First-principles data

Compound	Symmetry	System	Theory	Mean atomic volume [A^3/atom]	experiment
Al4TeSeP2	Fmm2	at 6 GPa	DFT-LDA	18.2	-
CaLaBi2O6	Fm-3m	-	MACE-MPA-0 (machine-learned potential)	16.9	-
TaNbNi2Al4	Cm	+0.75% biaxial strain in the (001) plane	DFT (PBEsol)	14.5	-
beta-Ga2O3	C2/m	(001) biaxial strain, ε = +2.4%	optB88-vdW	11.2	unstrained Ga2O3 (C2/m): volume 10.44 Å³/atom (273 K, diffraction)
LiBS2	R3m	at a pressure of 2 GPa	AM05	14.6	-
Na6CSe	P-6m2	-	MACE-MPA-0 (machine-learned potential)	23.3	-
MgZnO2	Pmc2_1	-	DFT (PBE)	12.3	-
Sr2TiN2Br2	I4/mmm	+1.6% uniaxial strain along [001]	LAK	20.9	-
NiAs-type PtBi	-	-	PET-OMat-S (machine-learned potential)	23.6	volume 22.13 Å³/atom (diffraction)
A15 Nb3Ge	Pm-3n	(110) biaxial strain, ε = +1%	DFT-LDA	16.3	unstrained Nb3Ge (Pm-3n): volume 17.25 Å³/atom (diffraction)
Ge3SSeTe	P3m1	(11-20) biaxial strain, ε = -2.25%	PET-OMat-S (machine-learned potential)	23.7	-
Ga7AlP8	P-4m2	-	r2SCAN+D3(BJ)	20.0	-